Calculated properties

Within HSE06@PBE, α-quartz GeO<sub>2</sub> is found to have a calculated direct band gap of 5.352 eV. Experiment gives it a band gap of 6.6 eV (hexagonal, quartz type).
TaAlO<sub>4</sub> [I4<sub>1</sub>md, No. 109] (-1.5% biaxial strain in the (001) plane) was studied in HSE06@PBE, where its calculated direct band gap equals 4.498 eV.
SnSi<sub>5</sub>Ge<sub>6</sub> [Pmm2, No. 25] (-0.5% uniaxial strain along [100]) was studied in AM05, where its calculated direct band gap equals 0.285 eV.
theta-Al2O3 [C2/m] (+1.6% uniaxial strain along [010], other dimensions held) was studied in HSE06@PBE, where its calculated direct band gap equals 6.819 eV. When unstrained Al2O3 (α, R-3c) is measured, the band gap is 8.8 eV (300 K).
Mo<sub>2</sub>SeTe<sub>3</sub> [P3m1, No. 156] (-1.5% biaxial strain in the (0001) plane) was studied in HSE06@PBE, where its calculated direct band gap equals 1.460 eV.
PbSnBr6 [P312] was studied in GW (G0W0@PBE), where its calculated direct band gap equals 3.556 eV.
Within r2SCAN+D3(BJ), HfSn<sub>2</sub>S<sub>6</sub> [P-3m1, No. 164] (-3% biaxial strain in the (0001) plane) is found to have a calculated direct band gap of 1.835 eV.
Within HSE06@PBE, SiO2 [P6222] (+1.2% biaxial strain in the (10-10) plane) is found to have a calculated direct band gap of 7.447 eV. Experimentally, unstrained SiO2 (P42/mnm) has an optical gap of 8.75 eV (single crystal, 290 K, optical absorption threshold).
alpha-CsPbI3 [Pm-3m] was studied in HSE06@PBE, where its calculated direct band gap equals 1.960 eV.
Within hybrid DFT (HSE06), Zn<sub>3</sub>HgS<sub>3</sub>Se [P3m1, No. 156] (+3% uniaxial strain along [1-100], other dimensions held) is found to have a calculated direct band gap of 1.877 eV.
Within DFT (PBE), ZnHgCd<sub>3</sub>Se<sub>5</sub> [Cm, No. 8] is found to have a calculated direct band gap of 0.317 eV.
Within DFT (PBE), TaBiBa<sub>2</sub>O<sub>6</sub> [I4/m, No. 87] (-1.2% uniaxial strain along [001]) is found to have a calculated direct band gap of 2.523 eV. When TaBiBa2O6 (R-3) is measured, the band gap is 3.2 eV (film, 40 nm, optical absorption).